Simulation summary

Compound & Space group & System & Method & Result & experiment \\
\hline
Fr3OI & P63/mmc & H substituting for O, 1 in 6 & r²SCAN & lattice parameter a 8.431 Å; c lattice constant 7.399 Å; average distance from the impurity site to the 6 nearest atoms 3.150 Å; ΔV/V (per-atom volumes) 4.311 % & - \\
Ru$_2$HfSi$_2$ & I4/mmm, tetragonal & germanium on the silicon site, 1 of 10 replaced & r²SCAN & lattice parameter a 4.076 Å; c lattice constant 9.294 Å; average distance from the impurity site to the 5 nearest atoms 2.395 Å; ΔV/V (per-atom volumes) 0.708 % & - \\
gold & Fm$\bar{3}$m, cubic & - & r²SCAN & lattice parameter a 4.126 Å & a = 4.078 Å (fcc) \\
Sn$_2$Ru & I4/mcm, tetragonal & beryllium on the tin site, 1 of 16 replaced & r²SCAN & lattice parameter a 6.341 Å; c lattice constant 5.770 Å; average distance from the impurity site to the 15 nearest atoms 3.235 Å; ΔV/V (per-atom volumes) -1.271 % & - \\
Pb$_7$Se$_4$Te$_3$ & Cm, monoclinic & - & HSE06 & lattice parameter a 7.737 Å; unit-cell parameter b 4.467 Å; c lattice constant 25.66 Å & - \\
SnCu$_2$BeTe$_4$ & I$\bar{4}$, tetragonal & - & r²SCAN & lattice parameter a 6.027 Å; c lattice constant 11.93 Å & - \\
trigonal bismuth fluoride & - & - & HSE06 & lattice parameter a 7.065 Å; c lattice constant 7.177 Å; crystallographic density D$_x$ 8.542 g/cc; mean NN distance 2.384 Å; shortest nearest-neighbor distance 2.358 Å & BiF3 (phase not stated): density = 8.3 g/cm³ \\
CuSn2Sb3 & Cc & - & r²SCAN & lattice parameter a 7.759 Å; unit-cell parameter b 13.42 Å; c lattice constant 7.761 Å & - \\
Pt$_4$Ta$_3$ & I4/mmm, tetragonal & - & r²SCAN & lattice parameter a 3.365 Å; c lattice constant 20.37 Å; crystallographic density D$_x$ 19.05 g/cc; mean NN distance 2.719 Å; shortest nearest-neighbor distance 2.698 Å & - \\
AlAuHf & P31m, trigonal & - & r²SCAN & lattice parameter a 6.777 Å; c lattice constant 4.108 Å & - \\
Pt2B & P63/mmc & Pd substituting for Pt, 1 in 16 & r²SCAN & lattice parameter a 2.929 Å; c lattice constant 10.31 Å; average distance from the impurity site to the 3 nearest atoms 2.225 Å; ΔV/V (per-atom volumes) -0.177 % & - \\
TiMoS3Se & R3m & - & rev-vdW-DF2 & lattice parameter a 3.281 Å; c lattice constant 36.42 Å & - \\
AgCd & Pm-3m & Li substituting for Ag, 6.25% Li & r²SCAN & lattice parameter a 3.346 Å; average distance from the impurity site to the 8 nearest atoms 2.888 Å; ΔV/V (per-atom volumes) -0.478 % & - \\
CaTlI3 & - & sheet & HSE06 & lattice parameter a 4.593 Å; unit-cell parameter b 12.91 Å; thickness t measured between outermost atomic centres 4.415 Å & - \\
Cu2HgGeSe2Te2 & Fmm2 & - & r²SCAN & lattice parameter a 8.477 Å; unit-cell parameter b 8.515 Å; c lattice constant 11.49 Å; crystallographic density D$_x$ 6.514 g/cc; mean NN distance 2.505 Å; shortest nearest-neighbor distance 2.434 Å & - \\
D022 Ni$_3$W & - & - & r²SCAN & lattice parameter a 3.549 Å; c lattice constant 7.361 Å & - \\
AlGaZn$_2$Ca & I$\bar{4}$m2, tetragonal & - & r²SCAN & lattice parameter a 4.081 Å; c lattice constant 11.27 Å & - \\
ordered Ga$_{0.25}$Al$_{0.75}$P$_{0.25}$Sb$_{0.75}$ & Amm2, orthorhombic & selenium on the phosphorus site, 25% Se-doped & r²SCAN & lattice parameter a 4.287 Å; unit-cell parameter b 8.504 Å; c lattice constant 11.94 Å; average distance from the impurity site to the 4 nearest atoms 2.636 Å; ΔV/V (per-atom volumes) 1.279 % & - \\
Sc4SeS3 & Pm-3m & Ti substituting for Sc (next to 6 S), 1 in 16 & r²SCAN & lattice parameter a 5.272 Å; average distance from the impurity site to the 6 nearest atoms 2.607 Å; ΔV/V (per-atom volumes) -0.738 % & - \\
MoTiCN & P6$_3$mc, hexagonal & - & PBEsol & lattice parameter a 2.887 Å; c lattice constant 11.10 Å & - \\
U3As4 & I-43d & Sb substituting for As, 1 in 16 & PBEsol & lattice parameter a 8.403 Å; average distance from the impurity site to the 9 nearest atoms 3.047 Å; ΔV/V (per-atom volumes) 1.351 % & - \\
TaLaBa$_2$O$_6$ & C2/m, monoclinic & lead on the tantalum site, 1 of 4 replaced & r²SCAN & lattice parameter a 10.61 Å; unit-cell parameter b 6.130 Å; c lattice constant 6.179 Å; average distance from the impurity site to the 6 nearest atoms 2.144 Å; ΔV/V (per-atom volumes) 1.458 % & - \\
In$_3$As$_2$Sb & Pmm2, orthorhombic & selenium on the arsenic site (site 2 of 3), 25% Se-doped & r²SCAN & lattice parameter a 4.491 Å; unit-cell parameter b 13.49 Å; c lattice constant 6.263 Å; average distance from the impurity site to the 4 nearest atoms 2.776 Å; ΔV/V (per-atom volumes) 3.117 % & - \\
antimony tritelluride & Fdd2, orthorhombic & - & PBEsol & lattice parameter a 13.15 Å; unit-cell parameter b 13.71 Å; c lattice constant 7.103 Å; crystallographic density D$_x$ 6.493 g/cc; mean NN distance 2.958 Å; shortest nearest-neighbor distance 2.918 Å & Sb2Te3 (tetradymite, R-3m): density = 6.44 g/cm³ \\
ordered Hf$_{0.5}$Ti$_{0.5}$SiO$_4$ & C222, orthorhombic & - & HSE06 & lattice parameter a 5.161 Å; unit-cell parameter b 9.513 Å; c lattice constant 5.169 Å & - \\
Ge$_2$BiNbO$_6$ & P1, triclinic & - & rev-vdW-DF2 & lattice parameter a 5.472 Å; unit-cell parameter b 5.473 Å; c lattice constant 7.000 Å; crystallographic density D$_x$ 5.566 g/cc; mean NN distance 2.031 Å; average distance from Nb to its 6 nearest neighbors 2.013 Å & - \\
disilver trioxide & Fdd2, orthorhombic & - & HSE06 & lattice parameter a 10.44 Å; unit-cell parameter b 12.74 Å; c lattice constant 3.818 Å & a = 10.49, b = 12.869, c = 3.664 Å (diffraction, on the paper's own axes) \\
In$_2$ZnTi & P4/mmm, tetragonal & gallium on the zinc site, 1 of 8 replaced & r²SCAN & lattice parameter a 4.235 Å; c lattice constant 4.150 Å; average distance from the impurity site to the 12 nearest atoms 2.981 Å; ΔV/V (per-atom volumes) 0.310 % & - \\
IrSr$_4$O$_6$ & R$\bar{3}$c, rhombohedral & manganese on the iridium site, 1 of 4 replaced & r²SCAN & lattice parameter a 9.720 Å; c lattice constant 11.85 Å; average distance from the impurity site to the 6 nearest atoms 1.958 Å; ΔV/V (per-atom volumes) -0.619 % & - \\
Ti4MnAu3 & P4/mmm & - & PBEsol & lattice parameter a 2.957 Å; c lattice constant 14.19 Å & - \\
ordered Cs$_{1.5}$Rb$_{1.5}$Bi & - & thin film exposing the (11$\bar{2}$0) face, ca. 10 Å thick & PBEsol & lattice parameter a 11.15 Å; unit-cell parameter b 11.72 Å; mean NN distance 3.725 Å; thickness t measured between outermost atomic centres 7.327 Å & - \\
chalcopyrite zinc tin diarsenide & - & lead on the tin site, 1 of 8 replaced & HSE06 & lattice parameter a 5.901 Å; c lattice constant 11.80 Å; average distance from the impurity site to the 4 nearest atoms 2.691 Å; ΔV/V (per-atom volumes) 0.623 % & - \\